Simulation summary

DFT-r2SCAN predicts that hcp Mg in P63/mmc has a mean density of states in a window of roughly ±0.2 eV centred on EF of 0.364 states/eV per atom, an unscreened plasma energy averaged over polarisation directions of 7.334 eV, a bare in-plane plasma frequency ωp,ab of 7.157 eV, a Drude plasma energy ħω_p along the c axis of 7.675 eV, a direction-averaged ρλ of 10.66 10⁻¹⁶ Ω m² and a product of resistivity and electron mean free path in the ab plane of 11.09 10⁻¹⁶ Ω m².
DFT-r2SCAN gives CuAl2-type AgIn₂ (pressure: 4 GPa) a mean density of states in a window of roughly ±0.2 eV centred on EF of 0.360 states/eV per atom.
MS2 predicts that B2 W₀.₅Mo₀.₅ has a mean density of states in a window of roughly ±0.2 eV centred on EF of 0.493 states/eV per atom and a mean Fermi speed of 6.461 10⁵ m/s.
DFT-PBEsol gives Ag2 Ir1 Rh1 in P3m1 a mean density of states in a window of roughly ±0.2 eV centred on EF of 0.894 states/eV per atom, a mean Fermi speed of 3.930 10⁵ m/s, a G_VRH of 72.71 GPa, an E_Hill of 194.2 GPa, a second-order elastic constant C11 of 354.9 GPa and a second-order elastic constant C12 of 154.2 GPa.
DFT-PBEsol predicts that AlB2-type YB₂ (pressure: 12 GPa) has a mean density of states in a window of roughly ±0.2 eV centred on EF of 0.348 states/eV per atom, a mean Fermi speed of 5.724 10⁵ m/s, an unscreened plasma energy averaged over polarisation directions of 5.436 eV, a bare in-plane plasma frequency ωp,ab of 5.701 eV, a Drude plasma energy ħω_p along the c axis of 4.862 eV and a direction-averaged ρλ of 10.65 10⁻¹⁶ Ω m².
DFT-PBEsol gives Mo in Im-3m a mean density of states in a window of roughly ±0.2 eV centred on EF of 0.601 states/eV per atom, a mean Fermi speed of 8.260 10⁵ m/s, an unscreened plasma energy averaged over polarisation directions of 8.870 eV and a direction-averaged ρλ of 5.811 10⁻¹⁶ Ω m². When Mo (Im-3m) is measured, the plasma energy is 5.78 eV (from infrared Drude fit, optical). When Mo (Im-3m) is measured, the product of resistivity and mean free path is 7.7 10⁻¹⁶ Ω m² (film, 295 K, by Fuchs' model, Fuchs-Sondheimer fit of resistivity against thickness).
DFT-r2SCAN predicts that 3R-CaSi₂ in R3̄m (uniaxial [112̄0] strain of +2.4%, laterally clamped) has a mean density of states in a window of roughly ±0.2 eV centred on EF of 0.187 states/eV per atom, a mean Fermi speed of 4.208 10⁵ m/s, an unscreened plasma energy averaged over polarisation directions of 2.165 eV, a direction-averaged ρλ of 52.11 10⁻¹⁶ Ω m², an energy difference ΔE with respect to the unstrained lattice of 5.158 meV per atom and an axial stress under uniaxial loading (tensile positive) of 3.040 GPa.
DFT-PBE gives γ-TiAl (biaxial ε∥ = +1.5%, (001) plane) a mean density of states in a window of roughly ±0.2 eV centred on EF of 0.901 states/eV per atom and a mean Fermi speed of 3.688 10⁵ m/s.
DFT-PBEsol predicts that VNbC in P3m1 has a mean density of states in a window of roughly ±0.2 eV centred on EF of 0.593 states/eV per atom, a mean Fermi speed of 2.362 10⁵ m/s, a second-order elastic constant C11 of 428.6 GPa, a second-order elastic constant C12 of 145.6 GPa, a second-order elastic constant C13 of 124.7 GPa and a second-order elastic constant C33 of 420.2 GPa.
DFT-PBEsol gives N1 Ru1 W1 in P4/nmm a mean density of states in a window of roughly ±0.2 eV centred on EF of 0.685 states/eV per atom, an unscreened plasma energy averaged over polarisation directions of 5.950 eV, a bare in-plane plasma frequency ωp,ab of 6.796 eV, a Drude plasma energy ħω_p along the c axis of 3.719 eV, a direction-averaged ρλ of 7.336 10⁻¹⁶ Ω m² and a product of resistivity and electron mean free path in the ab plane of 5.740 10⁻¹⁶ Ω m².
DFT (LDA) predicts that C3 Hf2 Ti1 in P3̄m1 has a mean density of states in a window of roughly ±0.2 eV centred on EF of 0.148 states/eV per atom.
PW91 predicts that Sb1 Ta3 in Pm3̄n has a mean density of states in a window of roughly ±0.2 eV centred on EF of 0.346 states/eV per atom.